Crystal, Symmetry, System, Method, Theoretical direct band gap [eV], experiment
SSeW, "R3m, no. 160", -, PBE+D3(BJ), 1.810, "SSeW (alloy, P63/mmc): optical gap = 1.77 eV (1 layer, micro-photoluminescence peak)"
GaIn3S4, -, "two-dimensional structure, at the lattice parameters of In3GaSe4", HSE06@PBE, 2.116, -
MgAg2SiS4, I-4, -, HSE06@PBE, 3.136, -
O9Pb3TiZr2, "Pm, no. 6", "+2% biaxial strain in (001), no Poisson relaxation", HSEsol, 4.064, -
OSeZr, "F-43m, no. 216", -, GW (G₀W₀@PBE), 1.635, -
Bi2GeSb2Te7, "P3m1, no. 156", (0001)-plane biaxial strain: -2.4%, LAK, 0.302, -
zinc-blende AlAs, -, under an applied pressure of 1 GPa, GLLB-SC, 3.387, "AlAs (cubic, F-43m) at ambient pressure: smallest direct gap = 2.95 eV"
stishovite (O2Si), "P42/mnm, no. 136", -, GLLB-SC, 8.241, "optical gap = 8.75 eV (single crystal, 290 K, optical absorption threshold)"